Calculated properties

r2SCAN gives orthorhombic In4GaAsBi4 [Imm2, orthorhombic] (lattice parameters set to In4GaAsSb4 values) a calculated electronic band gap of 0.00 eV.
DD-PBE0 gives triclinic Cs2K2AgAuSb2 [P-1, triclinic] a calculated electronic band gap of 1.56 eV.
r2SCAN gives tetragonal TaNbCr4 [I-4m2, tetragonal] a calculated electronic band gap of 0.00 eV.
SCAN0 predicts that Ca3SiO [Imma] has a calculated electronic band gap of 1.30 eV. Experimentally, Ca3SiO (Imma) has a band gap of 0.87 eV (powder, diffuse reflectance).